Computed values

## CN [Pnnm, no. 58]
LDA results
lowest q = 0 optical phonon frequency ν$_{opt}$ (minus sign if imaginary): 289.2 cm^-1
mean clamped-ion dielectric constant: 5.205
direction-averaged n(0): 2.281
experiment: CN (Pbca): refractive index 1.462 (film, at 670 nm, 100 K, two-laser interferometry)

## monoclinic In$_{2}$Ge$_{2}$O$_{7}$
vdW-DF-cx results
cell volume per atom: 13.4 A^3/atom
experiment: volume 12.73 Å³/atom (300 K, diffraction)

## MgScGa [P63/mmc]
PET-OMat-S (machine-learned potential) results
heat of formation: -0.42 eV per atom

## Pt5NiSi3 [Amm2]
PET-OMat-S (machine-learned potential) results
K$_{0}$: 192 GPa

## AuPS$_{2}$ [Cm, no. 8]
rev-vdW-DF2 results
heat of formation: -0.17 eV per atom

## MgNb2Ni3 [P4/mmm], +1.6% biaxial strain in the (001) plane
r²SCAN results
strain along the (001) plane normal: -1.673 %

## NaAlAsH [P6$_{3}$mc, no. 186], under uniaxial strain of +2% in the [11$\bar{2}$0] direction, other dimensions fixed
PBEsol results
remark: without LO-TO splitting
ω$_{max}$(Γ): 1599 cm^-1

## TaPt$_{2}$Ag [I4/mmm, no. 139]
HSE06 results
cell volume per atom: 15.8 A^3/atom

## Sr$_{2}$FeTaO$_{6}$ [Fm$\bar{3}$m, no. 225]
WC results
remark: not the ground state
DOS near E$_{F}$ (about ±0.2 eV): 0.176 states/eV per atom
near-E$_{F}$ spin polarization: 11.22 %
largest atomic spin magnetic moment: 3.912 μ_B

## IrPd2Al4 [Cmmm]
r²SCAN results
total EPC strength λ: 0.285
mean free path l$_{e}$ of conduction electrons at 300 K: 14.67 nm

## HfZrTiSe$_{6}$ [P312, no. 149], P = 2 GPa
vdW-DF-cx results
calculated energy gap: 0.00 eV

## Rh3NiGa2 [Cmmm]
r²SCAN results
heat of formation: -0.52 eV per atom